First-principles data

compound, space group, system, experiment, theory, remark, result
PdIr2, #139, -, -, DFT (PBEsol), -, calculated band gap 0.00 eV
Sb2Te3, -, "nanosheet, uniaxially strained by +1.6% along a shortest lattice vector, transverse dimensions unchanged", -, HSE06@PBE, -, calculated band gap 0.95 eV
CdAg, #221, -, -, r2SCAN meta-GGA, -, density of states within about 0.2 eV of the Fermi level 0.244 states/eV per atom
CuRu3Al2, P-3m1, -, -, PET-OMat-S (machine-learned potential), -, energy of formation -0.27 eV/atom
hexagonal BN, -, (0001) in-plane biaxial strain of -1%, -, rev-vdW-DF2, -, lowest optical phonon at the zone centre (negative if imaginary) 34.24 cm⁻¹
BiAgPI, #160, -, -, DFT-LDA, -, volume 25.4 Å³/atom
Pt3CoAl4, R3, -, -, PET-OMat-S (machine-learned potential), -, elastic constant C44 73.19 GPa
Ti6AgAu, P4/mmm, P4/mmm order with 33% unlike pairs, -, WC, doubtful: it includes the strain energy of another functional's geometry, energy relative to the Fm-3m order 1.383 meV/atom
ZnCdSSe, #25, (010) in-plane biaxial strain of -1%, -, DFT (PBEsol), -, "energy relative to the unstrained cell 1.648 meV/atom; mean in-plane stress, positive in tension -1.040 GPa"
Ti2SnSrO6, #121, -, -, HSE06 hybrid DFT, -, calculated smallest direct gap 2.425 eV
rutile TiO2, -, +1.5% [001] uniaxial strain, "unstrained TiO2 (rutile, P42/mnm): band gap 3.0 eV (bulk)", HSE06 hybrid DFT, -, calculated band gap 3.38 eV
TlCsF3, #225, (001) in-plane biaxial strain of -1%, -, DFT-LDA, -, density 6.556 g/cm³; mean distance to the nearest neighbour 2.407 Å; shortest distance from Cs to its first shell of neighbours 3.269 Å; longest distance from Cs to its first shell of neighbours 3.293 Å; strain normal to the (001) plane 0.520 %
MgS, #186, (11-20) in-plane biaxial strain of -2.25%, -, DFT (PBEsol), -, mean electron mass 0.25 m_e
Mg6Zn2GaN, P4/mmm, -, -, PET-OMat-S (machine-learned potential), -, bulk modulus 41 GPa
In4Cu7Pd, #164, -, -, WC, -, density of states within about 0.4 eV of the Fermi level 0.228 states/eV per atom
Al2NP, P3m1, -2.25% biaxial strain in the (10-10) plane, -, optB86b-vdW, -, "energy relative to the unstrained cell 12.08 meV/atom; mean in-plane stress, positive in tension -5.728 GPa"
α-cristobalite GaPO4, -, +1.6% [010] uniaxial strain, -, DFT (PBEsol), doubtful, hole mass (harmonic mean over directions) 3.572 m_e
Hf2Ti3O10, R-3m, at 10 GPa, -, DFT (PBE), -, calculated smallest direct gap 1.652 eV
Ga2Pt2TiSr, #44, P = 1 GPa, -, DFT (PBE), -, lattice constant a 3.796 Å; lattice constant b 8.548 Å; lattice constant c 7.334 Å; density 9.282 g/cm³; mean distance to the nearest neighbour 2.679 Å; shortest distance from Sr to its first shell of neighbours 3.130 Å
cubic perovskite RuCaO3, -, cell parameters taken from SrRuO3, -, DFT (PBEsol), -, density of states within about 0.2 eV of the Fermi level 0.515 states/eV per atom; spin polarisation near the Fermi level 6.34 %; largest spin moment on one atom 1.216 μB
ZrGeO4, #47, -, ZrGeO4 (I41/a): volume 10.41 Å³/atom (diffraction), MACE-MPA-0 (machine-learned potential), -, volume 11.7 Å³/atom
ZrMgK2O4, #216, -, -, DFT (PBE), doubtful, hole mass (harmonic mean over directions) 2.645 m_e
HfGe2SiO8, #12, -, -, vdW-DF-C09, doubtful: it includes the strain energy of another functional's geometry, energy of formation -2.46 eV/atom
VTaSe5, #6, -, -, DFT (PBE), doubtful: it relaxed to a cell whose proportions differ from the given one's by over 8%, volume 31.1 Å³/atom